{"compound": "B11 TiAg(100) surface", "space_group": "P4/nmm", "system": "5.7 Å film", "method": "DFT-PBEsol", "remark": "doubtful", "density of states within about 0.2 eV of the Fermi energy [states/eV per atom]": 1.109}
{"compound": "cubic YSn₃(111) surface", "space_group": "Pm3̄m", "system": "8.0 Å film", "method": "DFT (LDA)", "surface energy [J/m2]": 0.56}
{"compound": "triclinic silica", "space_group": "P1", "system": "Al atom occupying a Si lattice site (Al_{Si}) (site 3 of 4), 1 in 16", "method": "DFT-PBE", "a [angstrom]": 4.958, "b [angstrom]": 7.189, "c-axis length [angstrom]": 7.167, "average distance from the dopant site to its 4 nearest neighbors [angstrom]": 1.753, "ΔV_atom/V_atom [%]": 1.499}
{"compound": "triclinic PdPtSe₂S₂", "space_group": "P1̄", "method": "DFT-PBEsol", "formation enthalpy [eV atom⁻¹]": -0.29}
{"compound": "β-silicon nitride", "space_group": "P6₃/m", "system": "neutral N vacancy defect (Vac_{N}) (site 2 of 2), 28-atom cell", "method": "PBE+D3", "remark": "doubtful", "total magnetic moment per cell [μ_B]": 0.500, "largest atomic spin magnetic moment [μ_B]": 0.178}
{"compound": "monoclinic arsenic telluride", "space_group": "C2/m", "method": "PBE+D3(BJ)", "mean atomic volume [Å^3/atom]": 27.5, "experiment": "volume = 28.25 Å³/atom (diffraction)"}
{"compound": "orthorhombic CaMgF₄", "space_group": "Pmmn", "method": "DFT-HSE06", "calculated electronic band gap [eV]": 8.54}
{"compound": "ilmenite lithium niobate", "method": "DFT-PBEsol", "bulk modulus K [GPa]": 89, "experiment": "LiNbO3 (R3c): bulk modulus = 112 GPa"}